Task: estimate the HISS result for Al2Ca2Se5 (No. 164) (+1.5% biaxial strain parallel to (0001), zero out-of-plane strain).
Answer: calculated smallest direct gap 2.045 eV

Measurements on NaSbS2 (alloy, Fm-3m) find a smallest direct gap of 2.0 eV (film, optical absorption).
Q: What does HSE06 give for NaSbS2 (sodium antimony disulfide) (No. 15) (keeping the NaAsS2 lattice)?
A: The calculated smallest direct gap is 0.790 eV.

Q: What does r2SCAN give for H2Ba2SOI2 (No. 8) (keeping the H2Pb2SOI2 lattice)?
A: The calculated smallest direct gap is 3.196 eV.

Q: What does HSE06 give for Ba2SnPbO6 (C2/m) (-1% uniaxial strain along [100])?
A: The calculated smallest direct gap is 1.468 eV, the energy relative to the unstrained cell is 0.953 meV/atom and the uniaxial stress, positive in tension is -2.073 GPa.

Q: What does PBEsol give for Ga5InP6 (No. 115) (keeping the InGa5As6 lattice)?
A: The calculated smallest direct gap is 0.604 eV.

Task: estimate the revPBE0 result for ZnAg2SiO4 (No. 7) (biaxially strained by +3% in the (001) plane).
Answer: calculated smallest direct gap 2.993 eV

Q: What does TASK give for ThOHI (No. 166)?
A: The calculated smallest direct gap is 3.892 eV.

Task: estimate the rVV10 result for Mg2Al2S2Se3 (P-3m1) (-4.5% uniaxial strain along [1-100], other dimensions held).
Answer: calculated smallest direct gap 1.178 eV